At the r²SCAN level, thorium orthogermanate (ThGeO₄) (space group I4₁/a, #88) ((001) in-plane biaxial strain of +1.5%) shows a lowest ω_opt(Γ) (< 0 if imaginary) of 112.3 cm^-1, a mean electronic dielectric constant ε∞ of 4.130, a long-wavelength index of refraction (isotropic average) of 2.032 and an extraordinary minus ordinary refractive index of -0.010. Experiment gives unstrained ThGeO4 (I41/amd) a refractive index of 1.954 (at 589 nm, along c, polarizing microscope).